First-principles data

Formula  Symmetry  System  Theory  Remark  Work function [eV]  measured
rhombohedral TlGaSeTe  #160  sheet, layer number N = 1  PBE+D3  doubtful  4.75  -
monoclinic HfTiGe2Si2 (100)  #5  6.5-Å-thick slab  GGA-PBE  -  4.11  -
HfSeTe  -  sheet  PW91  -  4.77  -
γ-nickel (111)  -  7.9-Å-thick slab  LDA  -  5.49  work function = 5.35 eV (fcc, (111) face)
orthorhombic TiTaSi2 (100)  #71  5.4-Å-thick slab  WC  -  4.19  -
Ta2SSe3  Pm  sheet, 2 layers  SCAN  doubtful  5.73  -
TaNbP2  Imm2  (100) surface, 8.3 Å film  HSE  -  4.83  -
Sc4AlN5  C2/m  (100) surface, 18.2 Å film  GGA-PBEsol  -  3.18  -
monoclinic Pd2Au3Ag (100)  #12  4.6-Å-thick slab  GGA-PBEsol  doubtful  5.41  -
TaMo3Se8  -  sheet  GGA-PBEsol  -  5.37  -
hexagonal indium (10-10)  #194  11.4-Å-thick slab  optB88-vdW  -  4.07  In (I4/mmm): work function = 4.12 eV
cubic PtCdPb (110)  #216  11.5-Å-thick slab  GGA-PBE  -  4.24  -
B1 aluminum nitride (110)  -  4.3-Å-thick slab  GGA-PBE  -  4.37  AlN (P63mc): work function = 4.7 eV
C49 hafnium disilicide (001)  #63  3.6-Å-thick slab  GGA-PBE  -  4.10  HfSi2 (Cmcm): work function = 4.51 eV (298 K)
tetragonal VTaC2 (110)  #123  6.5-Å-thick slab  GGA-PBEsol  -  3.93  -
LiMgPdSn-type VFeCoAl (110)  -  8.0-Å-thick slab  AM05  -  4.46  -
hexagonal molybdenum mononitride (10-10)  #194  7.4-Å-thick slab  GGA-PBE  -  4.71  MoN (phase not stated): work function = 5.33 eV (capacitor top electrode material)
tetragonal LaPd2Al2 (100)  #129  4.4-Å-thick slab  GGA-PBEsol  -  3.84  -
L12 trinickel silicide (111)  -  4.0-Å-thick slab  GGA-PBE  -  4.95  -
L10 PdAu  P4/mmm  (110) surface, 10.0 Å film  LDA  -  5.72  -
rhombohedral AuGaPAs (11-20)  #160  3.9-Å-thick slab  GGA-PBEsol  -  5.21  -
tetragonal NbW2 (100)  #139  8.0-Å-thick slab  GGA-PBE  -  4.04  -
tetragonal Fe3PtPd2 (110)  #123  5.8-Å-thick slab  GGA-PBE  -  4.72  -
rhombohedral GaBAsSb (11-20)  #160  5.8-Å-thick slab  WC  -  4.88  -